monoclinic Al2In4As5Sb in Cm, #8, +1% equibiaxial strain in (100)
functional: DFT-r2SCAN
a-axis lattice constant: 14.08 Å
unit-cell parameter b: 4.320 Å
cell length c: 12.21 Å
crystal density: 5.008 g/cm³
mean distance to the closest neighbouring atom: 2.547 Å
shortest As–X distance (X in the first shell): 2.445 Å

orthorhombic SnTi2Ba3O9 in Amm2, #38, uniaxial strain ε = +1.6% along [001]
functional: DFT-PBE
a-axis lattice constant: 4.059 Å
unit-cell parameter b: 17.32 Å
cell length c: 5.861 Å
crystal density: 6.210 g/cm³
mean distance to the closest neighbouring atom: 2.144 Å
shortest Ti–X distance (X in the first shell): 1.895 Å

K3NaS2O8 in P-3m1, at 7.5 GPa
functional: DFT-PBEsol
a-axis lattice constant: 5.392 Å
cell length c: 6.973 Å
crystal density: 3.143 g/cm³
mean distance to the closest neighbouring atom: 1.758 Å
shortest K–X distance (X in the first shell): 2.463 Å
longest K–neighbour distance in the first coordination sphere: 2.695 Å
experiment: K3NaS2O8 (aphthitalite, P-3m1) at ambient pressure: a = 5.66, c = 7.3 Å; K3NaS2O8 (glaserite (aphthitalite), P-3m1) at ambient pressure: density = 2.7 g/cm³

tetragonal Cu2LaSi2 in I4/mmm, #139
functional: DFT-PBE
a-axis lattice constant: 4.162 Å
cell length c: 9.946 Å
crystal density: 6.210 g/cm³
mean distance to the closest neighbouring atom: 2.587 Å
experiment: a = 4.152, c = 9.932 Å (ThCr2Si2 type, powder, 300 K, X-ray diffraction)

hexagonal Rh3LaB2 in P6/mmm, #191
functional: DFT-r2SCAN
a-axis lattice constant: 5.490 Å
cell length c: 3.141 Å
crystal density: 9.505 g/cm³
mean distance to the closest neighbouring atom: 2.383 Å
experiment: a = 5.483, c = 3.142 Å (hexagonal kagome-layered structure, earlier experiment)

ZrTaNb2N4 in Pmm2, -1% biaxial strain in the (001) plane
functional: DFT-r2SCAN
a-axis lattice constant: 2.982 Å
unit-cell parameter b: 5.515 Å
cell length c: 5.260 Å
crystal density: 9.867 g/cm³
mean distance to the closest neighbouring atom: 2.197 Å
shortest Ta–X distance (X in the first shell): 2.211 Å

monoclinic NiCoGeSi in Pm, #6
functional: DFT-PBE
a-axis lattice constant: 5.284 Å
unit-cell parameter b: 3.273 Å
cell length c: 5.883 Å
crystal density: 7.127 g/cm³
mean distance to the closest neighbouring atom: 2.305 Å
angle β between the conventional lattice vectors a and c: 90.16 degrees

rhombohedral NbVCN in R3m, #160
functional: DFT-r2SCAN
a-axis lattice constant: 3.052 Å
cell length c: 14.88 Å
crystal density: 7.049 g/cm³
mean distance to the closest neighbouring atom: 2.113 Å
shortest V–X distance (X in the first shell): 2.034 Å
longest V–neighbour distance in the first coordination sphere: 2.212 Å

V2O5 in Pmmn, +1% uniaxial strain along [100]
functional: DFT (LDA)
a-axis lattice constant: 3.562 Å
unit-cell parameter b: 11.57 Å
cell length c: 3.955 Å
crystal density: 3.706 g/cm³
mean distance to the closest neighbouring atom: 1.693 Å
shortest O–X distance (X in the first shell): 1.592 Å
experiment: V2O5 (Pmmn): a = 3.545, b = 11.498, c = 4.345 Å (diffraction, on the paper's own axes); unstrained V2O5 (Pmmn): density = 3.36 g/cm³ (293 K)

AlIn in P4/mmm, +3% uniaxial strain along [001]
functional: DFT-PBE
a-axis lattice constant: 3.175 Å
cell length c: 4.424 Å
crystal density: 5.279 g/cm³
mean distance to the closest neighbouring atom: 3.152 Å
shortest Al–X distance (X in the first shell): 3.152 Å
longest Al–neighbour distance in the first coordination sphere: 3.175 Å

trigonal In2SSe2 in P-3m1, #164, -2% equibiaxial strain in (0001)
functional: r2SCAN+D3(BJ)
a-axis lattice constant: 3.827 Å
cell length c: 9.543 Å
crystal density: 5.758 g/cm³
mean distance to the closest neighbouring atom: 2.654 Å
shortest In–X distance (X in the first shell): 2.609 Å
longest In–neighbour distance in the first coordination sphere: 2.832 Å

monoclinic Sn2Ag3Ni3 in Pm, #6
functional: DFT-r2SCAN
a-axis lattice constant: 5.447 Å
unit-cell parameter b: 4.282 Å
cell length c: 5.466 Å
crystal density: 9.754 g/cm³
mean distance to the closest neighbouring atom: 2.608 Å
angle β between the conventional lattice vectors a and c: 100.2 degrees

tetragonal GeSi5N8 in I-4, #82, +3% equibiaxial strain in (001)
functional: DFT-PBEsol
a-axis lattice constant: 6.697 Å
cell length c: 6.336 Å
crystal density: 3.800 g/cm³
mean distance to the closest neighbouring atom: 1.766 Å
shortest Ge–X distance (X in the first shell): 1.850 Å
longest Ge–neighbour distance in the first coordination sphere: 1.850 Å

tetragonal Co4Mg17Ba2 in I-42m, #121
functional: DFT-PBE
a-axis lattice constant: 9.967 Å
cell length c: 9.987 Å

orthorhombic Ti2HfBa3O9 in Cmmm, #65
functional: DFT-PBE
a-axis lattice constant: 5.774 Å
unit-cell parameter b: 17.32 Å
cell length c: 4.108 Å
crystal density: 6.711 g/cm³
mean distance to the closest neighbouring atom: 2.178 Å
shortest Hf–X distance (X in the first shell): 2.054 Å

CdSb-type zinc monoantimonide, uniaxial strain ε = -2% along [100]
functional: DFT-r2SCAN
a-axis lattice constant: 6.093 Å
unit-cell parameter b: 7.772 Å
cell length c: 8.179 Å
crystal density: 6.419 g/cm³
mean distance to the closest neighbouring atom: 2.664 Å
shortest Zn–X distance (X in the first shell): 2.664 Å
experiment: ZnSb (orthorhombic ZnSb, Pbca): a = 6.205, b = 7.746, c = 8.103 Å (300 K, powder XRD, on the paper's own axes); unstrained ZnSb (Pbca): density = 6.33 g/cm³ (300 K)